{"formula": "Cs2CdClI3", "sg": "Immm", "xc": "r²SCAN", "V/N [Å³ per atom]": 44.2}
{"formula": "Ta3W2Nb3", "sg": "Imm2", "xc": "SCAN", "density of states within about 0.2 eV of the Fermi energy [states/eV per atom]": 1.054}
{"formula": "K2NiF4-type Ca2SiO4", "sg": "I4/mmm", "xc": "r²SCAN", "polycrystalline shear modulus in the Voigt-Reuss-Hill approximation [GPa]": 112.0, "polycrystalline Young's modulus (Hill) [GPa]": 276.1, "C11 [GPa]": 290.9, "C12 [GPa]": 98.84, "C13 [GPa]": 113.5, "observed": "Ca2SiO4 (phase not stated): Young's modulus 140 GPa"}
{"formula": "GeCN2", "sg": "P6_3/mmc", "xc": "HSEsol", "calculated E_gap [eV]": 0.77}
{"formula": "Au2Pb3", "sg": "P6_3/mmc", "case": "+1% biaxial strain in the (0001) plane", "xc": "HSE06", "calculated E_gap [eV]": 0.00}
{"formula": "Ta4VWMn2", "sg": "P4/mmm", "case": "+3% biaxial strain in the (001) plane", "xc": "PBEsol", "density of states within about 0.2 eV of the Fermi energy [states/eV per atom]": 0.762, "strain energy [meV atom⁻¹]": 34.14, "average in-plane stress (tensile positive) [GPa]": 11.79}
{"formula": "FeP4", "sg": "C2221", "xc": "r²SCAN+rVV10", "V/N [Å³ per atom]": 14.0, "observed": "volume 14.13 Å³/atom (diffraction)"}
{"formula": "Ti2NbMoSe8", "sg": "Cm", "case": "+1.5% biaxial strain in the (100) plane", "xc": "HSE06", "magnetization M [μ_B/atom]": 0.09}
{"formula": "Ni2IrPtCu2Al2", "sg": "P-4m2", "xc": "HSE06", "density of states within about 0.2 eV of the Fermi energy [states/eV per atom]": 0.290}
{"formula": "L12 Fe3Ga", "case": "-0.75% uniaxial strain along [111]", "xc": "HSE06", "density of states within about 0.2 eV of the Fermi energy [states/eV per atom]": 0.351, "electron spin polarization in an energy window around E_F [%]": -31.27, "largest local magnetic moment (spin contribution) [Bohr magnetons]": 2.820, "observed": "unstrained Fe3Ga (Fm-3m): ordered moment 2.18 μB (for Fe, 298 K, site D)"}
{"formula": "ZrS3", "sg": "Cmcm", "xc": "HSE06+D3", "V/N [Å³ per atom]": 21.5}
{"formula": "CrAs2Se6", "sg": "R3", "case": "on the lattice of CrP2Se6", "xc": "r²SCAN+rVV10", "average nearest-neighbor distance [angstrom]": 2.352, "As-site bond length averaged over the 4 nearest neighbours [angstrom]": 2.353}
{"formula": "Nb2Co", "sg": "P-3m1", "xc": "WC", "V/N [Å³ per atom]": 15.1}
{"formula": "V2FeIr3", "sg": "Cmmm", "xc": "r²SCAN+rVV10", "remark": "doubtful", "magnetization M [μ_B/atom]": 0.13}
{"formula": "ordered PbMgS0.5Se1.5", "sg": "P4mm", "case": "at 6 GPa", "xc": "r²SCAN", "direction-averaged hole mass m_h (harmonic mean) [mₑ]": 0.344}
{"formula": "TaRu2Al2Ge", "sg": "I4/mmm", "xc": "WC", "density of states within about 0.4 eV of the Fermi energy [states/eV per atom]": 0.437}
{"formula": "Au3Ni5", "sg": "I-4m2", "case": "spins ferromagnetic", "xc": "r²SCAN", "density of states within about 0.4 eV of the Fermi energy [states/eV per atom]": 1.124, "electron spin polarization in an energy window around E_F [%]": -71.02, "largest local magnetic moment (spin contribution) [Bohr magnetons]": 0.709}
{"formula": "CH4N2O", "sg": "Pnma", "xc": "PBEsol+D3(BJ)", "remark": "doubtful", "average electron effective mass [mₑ]": 1.35}
{"formula": "YMn2SnSi", "sg": "I4mm", "case": "+2% uniaxial strain along [110]", "xc": "r²SCAN", "density of states within about 0.4 eV of the Fermi energy [states/eV per atom]": 0.545, "largest local magnetic moment (spin contribution) [Bohr magnetons]": 2.627}
{"formula": "C10H4Cl2N4S4", "sg": "P2_1/c", "xc": "rVV10", "V/N [Å³ per atom]": 14.4, "observed": "volume 14.43 Å³/atom (293 K, diffraction)"}
{"formula": "SnS2", "case": "2D sheet, +1% biaxial strain in its plane", "xc": "PBEsol+D3(BJ)", "calculated E_g^dir [eV]": 1.793}
{"formula": "ordered ZrSe2.5S0.5", "sg": "Pm", "xc": "GFN1-xTB (tight binding)", "remark": "without LO-TO splitting", "ω_max(Γ) [cm^-1]": 361}
{"formula": "BaPd2Zn", "sg": "Pmmn", "xc": "TM", "remark": "doubtful", "density of states within about 0.2 eV of the Fermi energy [states/eV per atom]": 0.414}
{"formula": "CdZrF6", "sg": "R-3", "xc": "r²SCAN", "V/N [Å³ per atom]": 17.0}